Simulation summary

With rSCAN, we obtain for AuAgCl6 (P312) (+2.25% biaxial strain in the (0001) plane, other dimensions held) a computed direct band gap of 0.679 eV.

With MS2, we obtain for CdGa₂Te₄ (P4̄2m) (on the lattice of MgGa2Te4) a computed direct band gap of 0.901 eV.

Calculations on chalcopyrite ZnGeAs2 (I-42d) (+0.8% uniaxial strain along [100]) with HSE06 yield a computed direct band gap of 0.989 eV, a strain energy per atom of 0.331 meV/atom and a σ_uniaxial (tensile > 0) of 0.645 GPa. Experiment gives unstrained ZnGeAs2 (chalcopyrite, I-42d) a band gap of 1.16 eV.

Calculations on GaBN2 (R3m) with DSH yield a computed direct band gap of 5.316 eV.

With r2SCAN, we obtain for KBe2BO3F2 (R-3c) (+6.75% shear strain between [11-20] and [0001]) a computed direct band gap of 6.938 eV. In the lab, unstrained KBe2BO3F2 (R32) shows an optical gap of 9.7 eV (7 K, lowest).

Calculations on HfSiO₄ (F4̄3m) (-1.2% uniaxial strain along [110]) with DD-RSH-CAM yield a computed direct band gap of 9.492 eV.

Calculations on ordered PbSn₀.₅Si₀.₅P₂ (I4̄) with HSE06 yield a computed direct band gap of 0.779 eV and a direction-averaged hole mass m_h (harmonic mean) of 0.433 mₑ.

With HSE06, we obtain for BiOF (R3̄m) a computed direct band gap of 4.526 eV. Experiment gives BiOF (P4/nmm) a band gap of 3.4 eV.

Calculations on BaCaSnO₄ (Cmc2₁) with PBEsol yield a computed direct band gap of 2.813 eV.

Calculations on Ba2SrHgO4 (P2/m) with PBEsol yield a computed direct band gap of 1.275 eV.

Calculations on HfSn₄Se₁₀ (P3̄m1) with r2SCAN+rVV10 yield a computed direct band gap of 1.226 eV.

With r2SCANh, we obtain for KInP2S7 (C2) (at 0.5 GPa) a computed direct band gap of 3.205 eV.

With M06-SX, we obtain for C₃H₆N₁₀Se₃ (P1) (at 2 GPa) a computed direct band gap of 1.235 eV.

With HSE06, we obtain for Sr₂CaBi₂ (Cmc2₁) (+3% biaxial strain in the (001) plane) a computed direct band gap of 0.306 eV.

Calculations on ordered Hg₀.₂₅Zn₀.₇₅Se₀.₇₅Te₀.₂₅ (Imm2) with GW (G0W0 from r2SCAN) yield a computed direct band gap of 1.054 eV.

With HSE06, we obtain for Li₃TaO₄ (I4̄3m) a computed direct band gap of 6.077 eV and a median of the optical transition energies of 11.21 eV. Experiment gives Li3TaO4 (alloy, Fm-3m) a smallest direct gap of 4.95 eV (diffuse reflectance).

Calculations on AlBN₂ (R3m) with HSE06 yield a computed direct band gap of 5.379 eV.

Calculations on Na2Pt3O4 (Immm) (on the lattice of Na2Pd3O4) with LDA yield a computed direct band gap of 0.399 eV.

With PBEsol, we obtain for ordered In₀.₅Ga₀.₅P (P3m1) (+3% biaxial strain in the (0001) plane) a computed direct band gap of 0.180 eV. Measurements on unstrained In0.5Ga0.5P (alloy, F-43m) find a band gap of 1.85 eV (direct).

With evGW@r2SCAN, we obtain for C₈H₄N₂ (P2₁/c) (at 1.5 GPa) a computed direct band gap of 6.036 eV.

With DD-RSH-CAM, we obtain for CH₅NO₂ (Pc) (at 4 GPa) a computed direct band gap of 9.251 eV.

Calculations on C₇H₃ClN₂O₂ (P1̄) (at 4.5 GPa) with evGW0@r2SCAN yield a computed direct band gap of 5.313 eV.

With M08-HX, we obtain for ordered Al₀.₆₂₅Ga₀.₃₇₅As₀.₇₅Sb₀.₂₅ (Cm) a computed direct band gap of 3.448 eV.

Calculations on ordered Hf₀.₁₂₅Ti₀.₈₇₅O₂ (P1) (+2% uniaxial strain along [001], other dimensions held) with r2SCAN yield a computed direct band gap of 2.803 eV.

With HSE06@PBE, we obtain for ordered ZnTe₀.₂₅S₀.₂₅Se₀.₅ (Cm) (+2.4% uniaxial strain along [010]) a computed direct band gap of 1.865 eV.

Calculations on Sr2ZrTiO6 (C2/m) with PBEsol yield a computed direct band gap of 2.719 eV.

With SOGGA, we obtain for Cu₂SiSeS₂ (Cc) a computed direct band gap of 0.876 eV.

With DD-r2SCANH, we obtain for LiLuS2 (R-3m) (-1.5% biaxial strain in the (0001) plane) a computed direct band gap of 4.726 eV.

Calculations on GaAl₃BN₅ (Cm) with HSE06 yield a computed direct band gap of 4.772 eV.

With r2SCAN, we obtain for Al₇N₃P₃As (Imm2) a computed direct band gap of 0.701 eV.

Calculations on C2H2N2S2 (Pbca) with HISS yield a computed direct band gap of 4.267 eV.

With rev-vdW-DF2, we obtain for NaCaPbNbO₆ (F4̄3m) (on the lattice of NaSrPbNbO6) a computed direct band gap of 2.013 eV.